First-principles data

Compound; Space group; measured; Method; Remark; Result
CeB₆; #221; C11 = 473 GPa (single crystal, 200 K, ultrasonic), C12 = 16 GPa (experiment of Lüthi et al. 1984); RPBE; -; "orientation-averaged shear modulus G 115 GPa; polycrystalline elastic modulus E 278 GPa; isotropic Poisson's ratio 0.213; elastic stiffness constant C11 461 GPa; elastic stiffness constant C12 11.5 GPa; elastic stiffness constant C13 11.5 GPa"
IrS₂; #62; volume = 16.54 Å³/atom (diffraction); GGA-PBE; -; average volume per atom 17 Å^3/atom
CrF₃; #167; -; AM05; -; average volume per atom 12 Å^3/atom
LaB₄; #127; -; optB88-vdW; -; enthalpy of formation -0.6 eV atom⁻¹
Cs₂AgBiBr₆ double perovskite; -; band gap = 2.19 eV (double perovskite, earlier high-pressure experiment); HSE; -; calculated E_g 2.2 eV
dwornikite (NiSO₄·H₂O); -; -; PBE+D3; D3 may have made this false; "orientation-averaged shear modulus G 33.1 GPa; polycrystalline elastic modulus E 85.2 GPa; isotropic Poisson's ratio 0.287; elastic stiffness constant C11 164 GPa; elastic stiffness constant C12 67.5 GPa; elastic stiffness constant C13 39.2 GPa"
pyrite-type PtSb₂; -; a = 6.43 Å (300 K); GGA-PBEsol; -; lattice parameter a 6.463 Å
Pb₃Bi₂S₆; #63; -; PBE+D3; -; bulk modulus K 54 GPa
rock-salt YS; Fm-3m; Debye temperature = 387 K (NaCl structure, from elastic constants, from measured elastic constants); r2SCAN0; -; Debye temperature T_D 367 K
CeS; #225; formation enthalpy = -459.4 kJ/mol, or -2.381 eV/atom (298 K); BLYP; -; enthalpy of formation -2.1 eV atom⁻¹
tistarite (Ti₂O₃); -; -; SCAN; -; m_spin(Ti) 0.00 μ_B
Pb2(VO)3(SeO3)5; Pnma; -; GGA-PBEsol; -; enthalpy of formation -1.4 eV atom⁻¹